Simulation summary

Formula & Symmetry & System & Functional & Result & observed \\
\hline
ScAlO3 & R3c & +3.6% uniaxial strain along [11-20] & DFT-PBE & lattice constant a 5.108 Å; unit-cell edge length c 13.23 Å; density ρ 3.905 g/cm3; mean NN distance 1.934 Å; smallest first-neighbour distance of aluminum 1.884 Å; distance from aluminum to the furthest atom in its first coordination sphere 2.036 Å & unstrained ScAlO3 (perovskite, Pnma): density 4.28 g/cm³ \\
HfN₄Nb₂W & Pmm2 & (001)-plane biaxial strain: +1% & DFT-PBEsol & lattice constant a 2.986 Å; lattice parameter b 5.616 Å; unit-cell edge length c 5.076 Å; density ρ 11.79 g/cm3; mean NN distance 2.177 Å; smallest first-neighbour distance of niobium 2.182 Å & - \\
Ta2TiVC4 & C2/m & +2.4% uniaxial strain along [010] & DFT-PBEsol & lattice constant a 10.05 Å; lattice parameter b 3.151 Å; unit-cell edge length c 5.303 Å; density ρ 10.21 g/cm3; mean NN distance 2.149 Å; smallest first-neighbour distance of tantalum 2.182 Å & - \\
ordered Ta₀.₅Nb₀.₅Ru & I4/mmm & at 10 gigapascals & DFT-PBE & lattice constant a 4.275 Å; unit-cell edge length c 6.734 Å; density ρ 12.85 g/cm3; mean NN distance 2.721 Å; smallest first-neighbour distance of niobium 2.721 Å; distance from niobium to the furthest atom in its first coordination sphere 3.367 Å & - \\
CrLi₄O₄Tl & Fmm2 & - & PBE+U & lattice constant a 5.210 Å; lattice parameter b 9.530 Å; unit-cell edge length c 9.987 Å & - \\
Co₃Li₂NbO₈ & R3̄m & - & DFT-PBE & lattice constant a 5.836 Å; unit-cell edge length c 14.03 Å; density ρ 4.956 g/cm3; mean NN distance 1.931 Å; smallest first-neighbour distance of cobalt 1.931 Å; distance from cobalt to the furthest atom in its first coordination sphere 1.949 Å & - \\
ClNbSb & R3m & - & PBE+D3(BJ) & lattice constant a 3.168 Å; unit-cell edge length c 23.06 Å; density ρ 6.217 g/cm3; mean NN distance 2.661 Å & - \\
PdSn₄ & Ccce & -1.5% [001] uniaxial strain & DFT (r2SCAN) & lattice constant a 6.487 Å; lattice parameter b 11.69 Å; unit-cell edge length c 6.350 Å; density ρ 8.015 g/cm3; mean NN distance 2.803 Å; smallest first-neighbour distance of tin 2.803 Å & PdSn4 (Ccce): a = 6.442, b = 11.445, c = 6.389 Å (on the paper's own axes) \\